First-principles data

F$_4$Rb$_2$RuS (P4/mmm) was studied in HSE06+D3, where its cell volume per atom equals 22.6 Å^3/atom. Within PBE0, KC2O3F3 (Cm) is found to have a cell volume per atom of 19.6 Å^3/atom. Within r2SCAN, Co13Ni10B6 (Fm-3m) is found to have a cell volume per atom of 9.6 Å^3/atom. As measured, AgBaP (P63/mmc) has a volume of 25.76 Å³/atom (diffraction). AgBaP (P$\bar{6}$m2) was studied in r²SCAN+rVV10, where its cell volume per atom equals 25.8 Å^3/atom. AsBa$_2$LiTe (P6$_3$/mmc) was studied in r²SCAN+rVV10, where its cell volume per atom equals 33.4 Å^3/atom. In2PaF7 (C2/c) was studied in r2SCAN, where its cell volume per atom equals 16.8 Å^3/atom. Within r²SCAN+rVV10, CuTeTl (Pnma) is found to have a cell volume per atom of 24.1 Å^3/atom. Fe$_3$NiO$_6$ (Cm) was studied in r²SCAN+U, where its cell volume per atom equals 10.9 Å^3/atom. CaCdF$_4$ (P4/mmm) was studied in r2SCAN, where its cell volume per atom equals 13.2 Å^3/atom. Ca$_6$F$_{40}$GeTi$_6$ (P1) was studied in r²SCAN+U, where its cell volume per atom equals 16.1 Å^3/atom. BeSiTi (Pnma) was studied in r2SCAN, where its cell volume per atom equals 12.3 Å^3/atom. HLaO$_2$ (P2$_1$) was studied in r2SCAN, where its cell volume per atom equals 13.3 Å^3/atom. FeSi$_3$Ti$_4$ (I4/mcm) (NM calculation) was studied in r2SCAN, where its cell volume per atom equals 14.2 Å^3/atom. CdAlCl4 (P-3) was studied in r²SCAN+rVV10, where its cell volume per atom equals 26.6 Å^3/atom. Cs2KGaBr6 (Fm-3m) was studied in r²SCAN+rVV10, where its cell volume per atom equals 35.0 Å^3/atom. Experimentally, GaLaO3 (R-3c) has a volume of 11.91 Å³/atom (diffraction). rhombohedral GaLaO$_3$ (R$\bar{3}$c) was studied in r2SCAN, where its cell volume per atom equals 11.8 Å^3/atom. Na2SrTa2O7 (I4/mmm) was studied in r²SCANh, where its cell volume per atom equals 13.2 Å^3/atom. Within r2SCAN, Ba$_2$BiI$_4$Rb$_3$ (P6$_3$/mmc) is found to have a cell volume per atom of 49.7 Å^3/atom. BeNa$_2$S$_4$Sn (I$\bar{4}$) was studied in r2SCAN, where its cell volume per atom equals 22.5 Å^3/atom. Within PBE, CFe$_3$Sn (Pm$\bar{3}$m) is found to have a cell volume per atom of 11.3 Å^3/atom. Within r²SCAN+rVV10, Br$_2$Cs$_6$OTe (R3) is found to have a cell volume per atom of 48.3 Å^3/atom. Within r²SCAN+U, NiTeO3·H2O (Pmn21) is found to have a cell volume per atom of 12.8 Å^3/atom. Within r²SCAN+D4, BH$_7$Zr (P6$_3$mc) is found to have a cell volume per atom of 7.3 Å^3/atom. Cl$_9$Fe$_2$K$_3$ (Cm) was studied in r²SCAN+U+rVV10, where its cell volume per atom equals 24.6 Å^3/atom. As measured, Cl3CuRb (Pbcn) has a volume of 25.63 Å³/atom (diffraction). Within r2SCAN, Cl$_3$CuRb (C2/c) is found to have a cell volume per atom of 25.9 Å^3/atom. Ag$_3$CrO$_4$ (Amm2) was studied in r²SCAN+U, where its cell volume per atom equals 14.7 Å^3/atom. As measured, ClTl (Pm-3m) has a volume of 29.68 Å³/atom (diffraction). ClTl (P4/nmm) was studied in r²SCAN+rVV10, where its cell volume per atom equals 31.3 Å^3/atom. Experimentally, Na2S2 (R-3m) has a volume of 26.23 Å³/atom (diffraction). Within r2SCAN, β-Na2S2 (P63/mmc) is found to have a cell volume per atom of 22.0 Å^3/atom. When Hg3Se4Tl2 (C2/c) is measured, the volume is 27.26 Å³/atom (293 K, diffraction). Hg$_3$Se$_4$Tl$_2$ (C2/c) was studied in r2SCAN, where its cell volume per atom equals 29.6 Å^3/atom. Within r²SCAN+U, CoF$_6$KSr (C2/m) is found to have a cell volume per atom of 13.7 Å^3/atom. Nb$_3$S$_6$Ti (P6$_3$22) was studied in PBE, where its cell volume per atom equals 18.2 Å^3/atom. Within PBE, Ba$_2$Si (Pnma) is found to have a cell volume per atom of 38.5 Å^3/atom.